We ran DFT-r2SCAN on orthorhombic CsErCdTe3 (space group Cmcm) (remark: 4f moments left out) and found that its net magnetization is 0.0 μB per atom. When tetragonal KBaPaO4 (space group P4/mmm) is calculated with DFT-r2SCAN, the calculated band-gap energy is 3.0 eV. When trigonal Ca2Pt9B5 (space group P3m1) is calculated with DFT-r2SCAN, the ΔHf is -0.6 eV atom⁻¹. When hexagonal ScMn6Ga2Ge4 (space group P6/mmm) is calculated with DFT-PBE, the largest site-resolved magnetic moment is 1.94 μ_B, the magnetization is 0.68 T, the abs(P(EF)) is 37 % and the FM stabilisation energy against the most favourable competing order is 30 meV per magnetic atom. When orthorhombic FeAmO3 (space group Pnma) is calculated with r2SCAN+U, the net magnetization is 1.2 μB per atom. When trigonal LiCuRh2Te4 (space group P-3m1) is calculated with DFT-r2SCAN, the B0 is 64 GPa. We ran DFT-r2SCAN on Tl4VO5 (space group P3) (no spin) and found that its mean atomic volume is 21 Å^3/atom. We ran DFT-PBE on tetragonal La3V2N6 (space group I4/mmm) and found that its G is 82.6 GPa and its Young's modulus of elasticity is 210 GPa. When monoclinic InAlSi2O6 (space group P21) is calculated with DFT-r2SCAN, the mean atomic volume is 16 Å^3/atom. When trigonal Cs2HfF6 (space group P-3m1) is calculated with DFT-PBEsol, the mean atomic volume is 19 Å^3/atom. Experimentally, it has a volume of 19.65 Å³/atom (diffraction). We ran DFT-PBE on rhombohedral NiPt(BO3)2 (space group R-3) and found that its calculated lowest direct bandgap is 1.28 eV. When tetragonal AlPO4 (space group P-421c) is calculated with DFT-r2SCAN, the ρ is 1.66 g/cm^3, the energy above the lowest-energy combination of other phases is 34 meV atom⁻¹ and the cohesive energy is 5.88 eV atom⁻¹. Experiment gives AlPO4 (berlinite, P3121) a density of 2.57 g/cm³. We ran DFT-r2SCAN on CsRb5O3 (space group Amm2) and found that its net magnetization is 0.0 μB per atom. We ran r2SCAN+rVV10 on tetragonal CaHBr (space group P4/nmm) and found that its ρ is 3.47 g/cm^3, its energy above the lowest-energy combination of other phases is -42 meV atom⁻¹ and its cohesive energy is 3.56 eV atom⁻¹. When it is measured, the density is 3.41 g/cm³ (PbFCl type). We ran DFT-r2SCAN on hexagonal Mn2AsF (space group P-6m2) and found that its mean atomic volume is 17 Å^3/atom. We ran DFT-HSE06 on trigonal K2BaO2 (space group P-3m1) and found that its calculated band-gap energy is 3.8 eV.